DFT results

YNi3Al2 (Cmmm) by BEEF-vdW => electronic DOS in a window of about ±0.2 eV centered on the Fermi energy 0.769 states/eV per atom
tetragonal FeNi₉Zn₂ (P4/mmm) by GGA-PBEsol => R at 589 nm 69.66 %, n at 589 nm 2.224, extinction coefficient at 589 nm 4.351, n at 193 nm 1.148, extinction coefficient at 193 nm 1.876
hexagonal TaNbGe (P-62m) by PBEsol+DMFT => theoretical band gap 0.00 eV
rhombohedral Mg₂YSbO₆ (R3) by HSE06 hybrid DFT => average electron effective mass 0.43 m_e
tetragonal Cr₅W₂ (I4/mmm) by WC => electronic DOS in a window of about ±0.2 eV centered on the Fermi energy 0.707 states/eV per atom
tetragonal LiLaO₂ (P4/nmm), fixed LiYO₂ cell by PET-OMat-S (machine-learned potential) => elastic modulus C11 242.5 GPa, elastic modulus C12 136.6 GPa, elastic modulus C13 116.2 GPa, elastic modulus C33 259.8 GPa, elastic modulus C44 -44.09 GPa
rhombohedral Zr₂FeAl₃ (R-3m), parallel spin configuration by GGA-PBEsol => cell volume per atom 16.4 A^3/atom
beta-molybdenum digermanide, uniaxial strain ∥ [110]: +1.6%, transverse dimensions constant by r2SCAN meta-GGA => average nearest-neighbor distance 2.663 Å, min. Mo–1NN distance 2.695 Å, distance from molybdenum to the furthest atom in its first coordination sphere 2.772 Å
monoclinic CsNaI₂O₆ (Pm) by LMBJ => directional harmonic mean hole mass ⟨1/m_h*⟩⁻¹ 1.136 m_e
trigonal SnSi₃CGe₃ (P3m1) by GFN1-xTB (tight binding) => electronic DOS in a window of about ±0.2 eV centered on the Fermi energy 0.149 states/eV per atom, isotropic shear modulus μ (Hill approximation) 32.85 GPa, E_VRH 87.27 GPa, elastic modulus C11 136.9 GPa, elastic modulus C12 70.63 GPa, elastic modulus C13 52.32 GPa
trigonal Al₆N₂P₃As (P3m1), at 8 GPa by DFT-LDA => R at 589 nm 27.44 %, n at 589 nm 3.195, extinction coefficient at 589 nm 0.127, n at 193 nm 1.875, extinction coefficient at 193 nm 2.676
titanium diselenide, 2D slab by r2SCAN meta-GGA (remark: without LO-TO splitting) => highest phonon wavenumber at q = 0 (without LO–TO splitting) 314 cm-1
tetragonal manganese aluminum (P4/mmm), uniaxial strain ∥ [110]: +3%, transverse dimensions constant by OFR2 => electronic DOS in a window of about ±0.2 eV centered on the Fermi energy 0.515 states/eV per atom, average Fermi velocity 4.770 10⁵ m/s, spin polarization ratio near the Fermi energy -39.76 %, largest local magnetic moment (spin contribution) 2.504 Bohr magnetons, energy relative to the unstrained structure 8.170 meV/atom, uniaxial stress σ (positive in tension) 7.194 GPa; vs expt.: unstrained MnAl (τ, P4/mmm): ordered moment = 1.94 μB (for Mn)
tetragonal Rb₂CaMgSb₂ (P-4m2), -1% axial strain in the [001] direction by HSE06 hybrid DFT => unit-cell parameter a 5.131 Å, cell parameter along the c axis 8.511 Å, ρ_calc 3.549 g/cm3, average nearest-neighbor distance 3.308 Å, min. Mg–1NN distance 3.061 Å, distance from magnesium to the furthest atom in its first coordination sphere 3.061 Å
trigonal CV₂ (P-3m1) by GFN1-xTB (tight binding) => elastic modulus C44 48.35 GPa, Poisson's ratio (Voigt–Reuss–Hill average) 0.287, aggregate compressional wave velocity V_P 6.064 km s⁻¹, aggregate shear-wave velocity V_S 3.312 km s⁻¹, elastic Debye temperature θ_D 498.1 K; vs expt.: CV2 (phase not stated): Debye temperature = 490 K (calorimetric, low-temperature specific heat)
monoclinic C₁₆H₁₀HgN₄S₄ (C2) by HSE06+D3 => cell volume per atom 12.9 A^3/atom; vs expt.: volume = 12.51 Å³/atom (105 K, diffraction)